Benchmark for Tl2B4O7 (P-1)

### Volume
| source | value | notes |
|---|---|---|
| DFT (r2SCAN) | 13.44 Å³/atom | calculated |
| measured | 13.35 Å³/atom | diffraction |